cubic distrontium silicide [No. 225] (-1.6% equibiaxial strain in (001)) was studied in HSEsol, where its calculated band gap equals 0.60 eV.

cubic ZnPd2In [No. 225] was studied in DFT-PBEsol, where its lowest optical phonon at the zone centre (negative if imaginary) equals 116.0 cm⁻¹.

tetragonal ordered Cs0.5Rb0.5HI2 [No. 97] was studied in PET-MAD-S 1.6 (machine-learned potential), where its volume equals 40.1 Å³ per atom.

Within DFT-PBEsol, anatase-type zirconium dioxide (at a pressure of 4 GPa) is found to have a volume of 13.9 Å³ per atom. In experiments on ZrO2 (P21/c) at ambient pressure, the volume is 11.70 Å³/atom (diffraction).

Within DFT-r2SCAN, hexagonal Pt5In [No. 189] (+1.6% equibiaxial strain in (0001)) is found to have a volume of 16.2 Å³ per atom.

Within HSE12, MAX-phase niobium gallium carbide is found to have a lowest optical phonon at the zone centre (negative if imaginary) of 85.51 cm⁻¹.

MgZrAuAg [F-43m] was studied in r2SCAN+SOC, where its volume equals 18.7 Å³ per atom.

rhombohedral Ba2AuAs [No. 166] was studied in DFT-PBEsol (remark: without LO-TO splitting), where its highest zone-center phonon frequency equals 122 cm⁻¹.

Within DFT-PBEsol, HfNb3Se6 [R-3] is found to have an elastic constant C13 of 37.22 GPa, an elastic constant C33 of 128.5 GPa, an elastic constant C44 of 48.41 GPa, a Poisson's ratio (Hill average) of 0.217, a longitudinal speed of sound in a polycrystal of 3.996 km/s and a transverse speed of sound in a polycrystal of 2.402 km/s.

Within PET-OMat-S (machine-learned potential), orthorhombic TaTi2 [No. 65] is found to have a formation energy of 0.10 eV per atom.

Within RS-DDH, cubic Ca6PtO8 [No. 225] is found to have a calculated band gap of 4.53 eV.

cubic potassium auride oxide [No. 221] was studied in BLYP+D3(BJ), where its formation energy equals -1.08 eV per atom.

CoPd5 [P-62m] was studied in DFT-HSE06 (remark: doubtful: the run may have ended in a false, metastable or unconverged electronic or spin state), where its density of states within about 0.2 eV of the Fermi level equals 0.498 states/eV per atom, its spin polarisation near the Fermi level equals -58.05 % and its largest spin moment on one atom equals 2.589 μB.

Within PET-OMat-S (machine-learned potential), Sr2Ni3 [P-3m1] is found to have an elastic constant C44 of 6.63 GPa and a Poisson's ratio (Hill average) of 0.316.

Within DFT-HSE06, monoclinic Sr4AsI5 [No. 12] is found to have a density of 4.095 g/cm³, a mean distance to the nearest neighbour of 3.219 Å, a lattice constant a of 20.45 Å, a lattice constant b of 4.681 Å, a lattice constant c of 9.260 Å and a β of the conventional cell of 104.1 °.

Within LDA+SOC, cubic RhCu2Al [No. 216] is found to have a density of states within about 0.2 eV of the Fermi level of 0.428 states/eV per atom and a mean Fermi velocity of 6.466 10⁵ m/s.

CsLiHgSe2 [I-4m2] was studied in PET-OMat-S+D3(BJ) (machine-learned potential), where its volume equals 27.9 Å³ per atom.

Within DFT-PBEsol, Ni2Sn [P4/nmm] is found to have a lattice constant a of 3.696 Å, a lattice constant c of 6.132 Å, a density of 9.361 g/cm³ and a mean distance to the nearest neighbour of 2.496 Å.

Within PET-OMat-S (machine-learned potential), orthorhombic ordered Sr0.5Ca0.5Ir2Ge2 [No. 65] (+1.5% equibiaxial strain in (001)) is found to have an energy relative to the unstrained cell of 5.338 meV/atom and a mean in-plane stress, positive in tension of 2.900 GPa.

Within DFT (LDA), rhombohedral ScAgSeTe [No. 166] (at a pressure of 1 GPa) is found to have a volume of 23.0 Å³ per atom.

tetragonal HfSnO4 [No. 141] was studied in DFT-r2SCAN, where its calculated smallest direct gap equals 3.189 eV.

Within DFT-PBEsol, Nb3Mo2WB6 [C2] is found to have a formation energy of -0.70 eV per atom.

rhombohedral ordered RbIBr1.5Cl0.5 [No. 160] was studied in DFT-PBEsol, where its bulk modulus equals 10 GPa.

tetragonal CsNa2BN2 [No. 139] was studied in PET-MAD-S 1.6 (machine-learned potential), where its volume equals 16.5 Å³ per atom.

Within MACE-MPA-0 (machine-learned potential), Pd5Ni [P4/mmm] is found to have a volume of 14.8 Å³ per atom.

HfNb2TaC4 [Pmm2] was studied in PBEsol+DMFT, where its largest lasting moment of a d shell in the paramagnet equals 0.074 μB, its largest instantaneous moment of a d shell equals 1.655 μB and its mass enhancement of the quasiparticles equals 1.035.

Within PBEsol+D3(BJ), monoclinic HSbS2 [No. 12] is found to have a shear modulus (Hill average) of 15.23 GPa, a Young's modulus (Hill average) of 39.06 GPa and a Poisson's ratio (Hill average) of 0.283.

Within DFT-r2SCAN, orthorhombic Ga2AlNP2 [No. 44] is found to have a calculated smallest direct gap of 0.743 eV.

rhombohedral LaBN2 [No. 166] (-2.25% biaxial strain parallel to (10-10), zero out-of-plane strain) was studied in DFT (LDA), where its calculated smallest direct gap equals 3.092 eV.

Ti2ZnN MAX phase (+2.4% strain along [1-100], no Poisson relaxation) was studied in DFT-r2SCAN, where its lowest optical phonon at the zone centre (negative if imaginary) equals 82.16 cm⁻¹.

tetragonal Mg2HfZn3 [No. 123] was studied in DFT-r2SCAN, where its volume equals 17.3 Å³ per atom.

HgZn4Te5 [I-4m2] (+3.6% shear strain between [100] and [001]) was studied in DFT-HSE06, where its calculated smallest direct gap equals 1.475 eV, its energy relative to the unstrained cell equals 3.608 meV/atom and its shear stress equals 1.062 GPa.